HSE06 hybrid DFT gives CuAlI4 (space group I-4) a computed energy band gap of 3.84 eV.
HSE06 hybrid DFT gives alpha-GeS a computed energy band gap of 0.37 eV. As measured, GeS (Pnma) has a band gap of 1.74 eV (orthorhombic, 4.2 K).
HSE06 hybrid DFT predicts that Ra2SrMoO6 (space group #225) has a computed energy band gap of 3.47 eV.
HSE06 hybrid DFT gives BePdF6 (space group #2) a computed energy band gap of 3.48 eV.
HSE06 hybrid DFT gives BAs (space group P63mc) a computed energy band gap of 1.91 eV. When BAs (cubic, F-43m) is measured, the band gap is 1.81 eV.
r2SCAN meta-GGA predicts that FeCrO3 (space group #12) has a computed energy band gap of 1.46 eV. Experimentally, FeCrO3 (alloy, R-3c) has a band gap of 1.67 eV (diffuse reflectance at room temperature).
an optimally tuned hybrid with spin-orbit coupling gives 2H-PbI2 a computed energy band gap of 2.56 eV. Experiment gives it a band gap of 2.5 eV (earlier measurements by other methods).
HSE06 hybrid DFT gives K2NiO2 (space group #139) a computed energy band gap of 3.96 eV.
r2SCAN meta-GGA gives PtAuSn3Sb3 (space group #2) a computed energy band gap of 0.00 eV.
DD-r2SCANH with spin-orbit coupling predicts that SrCu2S2 (space group #12) has a computed energy band gap of 1.95 eV.
PBE0 gives LiCaAlF6 (space group #163) a computed energy band gap of 10.90 eV. In the lab, LiCaAlF6 (P-31c) shows an optical gap of 11.07 eV (VUV absorption edge at 112 nm).
r2SCAN meta-GGA gives ReNi4 (space group #87) a computed energy band gap of 0.00 eV.
r2SCAN meta-GGA predicts that V2PoO7 (space group #22) has a computed energy band gap of 1.62 eV.
DFT (PBE) gives BaZn2Ge2 (space group #139) a computed energy band gap of 0.00 eV.
r2SCAN+rVV10 predicts that AcBN2 (space group #167) has a computed energy band gap of 2.48 eV.
HSE06 hybrid DFT gives ordered Se3Br1.5Cl0.5 (space group #1) a computed energy band gap of 1.56 eV.
HSE06 hybrid DFT predicts that CuAlGeSe4 (space group #82) has a computed energy band gap of 2.05 eV. When CuAlGeSe4 (tetragonal) is measured, the band gap is 2.25 eV.
r2SCAN+U+rVV10 predicts that Ni3MnCl8 (space group R-3m) has a computed energy band gap of 2.53 eV.
r2SCAN+rVV10 gives CsCd3AuTe4 (space group #119) a computed energy band gap of 0.71 eV.
r2SCAN+rVV10 gives CsMgP (space group P4/nmm) a computed energy band gap of 1.54 eV.
r2SCAN meta-GGA predicts that CaNi4Sn2 (space group I4/mcm) has a computed energy band gap of 0.00 eV.
HSE06 hybrid DFT gives TaO2Cl (space group #63) a computed energy band gap of 3.60 eV.
r2SCAN meta-GGA predicts that LuNbOs2 (space group #225) (NM calculation) has a computed energy band gap of 0.00 eV.
an optimally tuned hybrid with PBEsol's permittivity gives Tb3ScS6 (space group R3) (permittivity: PBEsol) (remark: 4f levels left out) a computed energy band gap of 3.55 eV.
r2SCAN meta-GGA predicts that skutterudite IrAs3 has a computed energy band gap of 0.39 eV.
HSE06 hybrid DFT gives Tl2HgO2 (space group #55) a computed energy band gap of 1.13 eV.
r2SCAN meta-GGA gives ZrPdZn2 (space group Cmcm) a computed energy band gap of 0.00 eV.
DD-r2SCANH with spin-orbit coupling predicts that Bi2O2IBr (space group #99) has a computed energy band gap of 2.24 eV. In the lab, Bi2O2IBr (alloy, P4/nmm) shows a band gap of 1.86 eV (optical absorption edge).
r2SCAN+rVV10 predicts that Ba2FeP2 (space group #72) has a computed energy band gap of 0.00 eV.
r2SCAN+rVV10 predicts that CsHo3Te5 (space group #62) (remark: 4f levels left out) has a computed energy band gap of 1.05 eV.
HSE06 hybrid DFT predicts that CaInAlP2 (space group #186) has a computed energy band gap of 1.02 eV.
r2SCAN+rVV10 gives Cs2NaSbF6 (space group #129) a computed energy band gap of 5.18 eV.